Simulation summary

| crystal | symmetry | system | functional | remark | result | measured |
|---|---|---|---|---|---|---|
| ordered Sn0.5Ge0.5As | I-42d, #122 | - | optB86b-vdW | - | E_f 0.13 eV atom⁻¹ | - |
| beta′-MoO3 | P21/c | - | AM05 | - | calculated smallest valence-to-conduction band gap at the same k-point 1.649 eV | MoO3 (orthorhombic alpha-MoO3, Pnma): smallest direct gap 3.2 eV (nanostructure, diffuse reflectance spectroscopy) |
| Na2Li2CaP2 | R-3m, #166 | keeping the Na2Li2SrP2 lattice | M05-2X | - | calculated energy gap 3.53 eV | - |
| LiScSSe | Cc, #9 | - | PET-OMat-S (machine-learned potential) | - | Hill shear modulus 9.52 GPa; Young's modulus (Voigt–Reuss–Hill average) 26.06 GPa; max. Γ phonon freq. (computed cell) 339.8 cm⁻¹; Hill-averaged Poisson ratio 0.368; polycrystalline P-wave velocity 4.107 km s⁻¹; vt (polycrystal) 1.875 km s⁻¹ | - |
| LiN3 | R-3m, #166 | - | DFT-PBEsol | - | conduction-band effective mass 1.64 m_e | - |
| HfTiN2O | I4mm, #107 | (110) plane strained biaxially by -0.8% | BLYP+U | - | min. optical phonon freq. at Γ (imag. as negative) 172.3 cm⁻¹; average high-frequency dielectric constant 6.526; long-wavelength refractive index n∞ averaged over polarisation directions 2.555 | - |
| ordered Cd0.25Hg0.75S0.25Te0.75 | Amm2, #38 | (001) plane strained biaxially by +1.6% | PET-OMAD-S (machine-learned potential) | - | cell volume per atom 32.2 Å³ per atom | - |
| Mg2Hg4Se3S3 | P1, #1 | - | PET-OMat-S (machine-learned potential) | - | vt (polycrystal) 1.628 km s⁻¹; ΘD (elastic) 180.8 K | - |
| B2AsP | Cm, #8 | - | DFT-PBEsol | - | Hill shear modulus 145.0 GPa; Young's modulus (Voigt–Reuss–Hill average) 331.6 GPa; max. Γ phonon freq. (computed cell) 768.1 cm⁻¹; formation energy referenced to the P63mc phases of BP and BAs 15.50 meV/atom; Hill-averaged Poisson ratio 0.144; estimated Vickers hardness (empirical correlation) 21.89 GPa | - |
| HgPb2Br4 | C2/m, #12 | - | rSCAN | doubtful: it includes the strain energy of another functional's geometry | E_f -0.96 eV atom⁻¹ | - |
| TiNbMo | Imma, #74 | - | DFT-r2SCAN | - | EPC constant λ 0.417; electron mean free path λ (300 K) 4.513 nm | - |
| Y3Ga2InN6 | C2/m, #12 | - | r²SCAN+D3(BJ)-ATM | - | cell volume per atom 12.8 Å³ per atom | - |
| MnAuNi | I4mm, #107 | - | PET-OMat-S (machine-learned potential) | not the ground state | E_f -0.06 eV atom⁻¹ | - |
| MgAg2SnTe4 | I-4 | - | WC | without LO-TO splitting | highest Γ-point phonon frequency 256 cm⁻¹ | - |
| LaYSn2 | Amm2 | - | DFT (LDA) | - | cell volume per atom 28.2 Å³ per atom | - |
| ordered Cd0.5Hg0.5S0.5Se0.5 | Pmm2, #25 | - | GW (G₀W₀@r²SCAN) | - | calculated smallest valence-to-conduction band gap at the same k-point 0.651 eV | - |
| TeS2 | C2, #5 | (100) plane strained biaxially by +2.4% | DFT (LDA) | - | calculated energy gap 0.79 eV | - |
| Cs2NaAsBr2Cl4 | I4/mmm | - | DFT-r2SCAN | - | cell length a 7.483 angstrom; cell length c 11.06 angstrom; calculated density 3.567 g/cm³; average distance from each atom to its closest neighbor 2.811 angstrom | - |
| GaPS2Se2 | P1 | - | r²SCAN+D3(BJ)-ATM | doubtful: it includes the strain energy of another functional's geometry | E_f -0.47 eV atom⁻¹ | - |
| Ta2MoCB2 | Pm, #6 | - | MACE-MPA-0 (machine-learned potential) | - | E_f -0.26 eV atom⁻¹ | - |
| LiCaAs | P63/mmc | on the lattice of LiSrAs | revTPSS | - | calculated energy gap 1.27 eV | - |
| CdLaPt2Al2 | P-3m1, #164 | - | SevenNet-l3i5 (machine-learned potential) | - | B0 100 GPa | - |
| ScRhCoCd | Imm2 | - | HSE12s | - | calculated energy gap 0.00 eV | - |
| In4NAs2Sb | P3m1, #156 | - | PET-MAD-S 1.6 (machine-learned potential) | - | E_f -0.06 eV atom⁻¹ | - |